Cs2RbKH4 (Cmmm) by HSE06 (remark: doubtful) => mh* (harmonic average over directions) 0.755 mₑ
Ca2 Ge1 Sn1 Te4 (P2/m) by LDA => mh* (harmonic average over directions) 0.371 mₑ, polycrystalline shear modulus in the Voigt-Reuss-Hill approximation 30.03 GPa, VRH Young's modulus 74.54 GPa, Poisson's ratio (Voigt–Reuss–Hill average) 0.241, longitudinal acoustic velocity (polycrystalline average) 4.006 km s⁻¹
Ga2 Lu1 N3 (Imm2) by AM05 => mh* (harmonic average over directions) 1.305 mₑ
Ga1 Ge1 K1 S1 Se3 (P1) by r²SCAN => mh* (harmonic average over directions) 1.804 mₑ, frequency of the highest optical mode at Γ in the computed cell 373.2 cm⁻¹, mixing energy relative to KGaGeS4 and KGaGeSe4 in the I-4 structure 2.339 meV per atom
Cs3 Na1 Te1 (Pm-3m) by r²SCAN (remark: doubtful) => mh* (harmonic average over directions) 6.663 mₑ
Ca5 N4 Se1 Sr3 (Cm) by GGA-PBEsol (remark: doubtful: the gap is so narrow that the bands may be inverted) => mh* (harmonic average over directions) 0.532 mₑ
Sr2MgPbS4 (P2/m) by rev-vdW-DF2 => mh* (harmonic average over directions) 0.606 mₑ
Cu3 O2 Rb1 (P-3m1) by r²SCAN => mh* (harmonic average over directions) 0.837 mₑ
half-Heusler YNiBi (F-43m), at 4 GPa by WC (remark: doubtful: the gap is so narrow that the bands may be inverted) => mh* (harmonic average over directions) 0.206 mₑ [observed: YNiBi (F-43m) at ambient pressure: hole mass 0.4 m_e (powder, 300 K, density-of-states mass from Seebeck and Hall data)]
F6 Os1 Rb1 (R-3m) by r²SCAN (remark: doubtful) => mh* (harmonic average over directions) 6.681 mₑ
As1 Ca2 P7 (P1) by GGA-PBEsol (remark: doubtful: the gap is so narrow that the bands may be inverted) => mh* (harmonic average over directions) 0.532 mₑ
Pd1 Pt3 Si4 Ti2 Zr2 (Fmm2) by r²SCAN => mh* (harmonic average over directions) 0.605 mₑ, frequency of the highest optical mode at Γ in the computed cell 350.2 cm⁻¹, mixing energy relative to ZrTiPt2Si2 and ZrTiPd2Si2 in the P-4m2 structure 0.444 meV per atom